DFT results

## WOS [P4/nmm]
PBEsol+U results
theoretical Eg: 0.00 eV

## AuTlBr₄ [C2/m]
rev-vdW-DF2 results
theoretical Eg: 0.71 eV

## La3Sn4Ge2 [C2/m], on the lattice of La3Al4Ge2
HSEsol results
theoretical Eg: 0.00 eV

## 2H delafossite AgAlO₂
PBEsol+D3(BJ) results
theoretical Eg: 1.52 eV
experimental value: AgAlO2 (Pna21): band gap 2.8 eV (powder)

## ordered Mg₀.₅Cd₀.₂₅Zn₀.₂₅S [Cm], under an applied pressure of 1.5 GPa
ωB97X results
theoretical Eg: 7.98 eV

## PrSCl [P4/nmm]
B3LYP results
theoretical Eg: 2.24 eV

## wurtzite-derived β-CuGaO₂
CAM-B3LYP results
theoretical Eg: 4.43 eV
experimental value: band gap 1.47 eV (powder, diffuse reflectance absorption edge)

## ordered ReCoPdGa₀.₅Al₀.₅ [P4̄m2]
r2SCAN+rVV10 results
theoretical Eg: 0.00 eV

## YOBr [P4/nmm], using the SbOBr cell parameters
DFT (LDA) results
theoretical Eg: 4.38 eV

## Pb₆S₅Se [C2/m]
mBEEF results
theoretical Eg: 0.84 eV

## PbSn2ZnS4 [P2/m]
SCAN+rVV10 results
theoretical Eg: 0.00 eV

## ScTa6Nb2 [P-3m1]
hybrid DFT (HSE06) results
theoretical Eg: 0.00 eV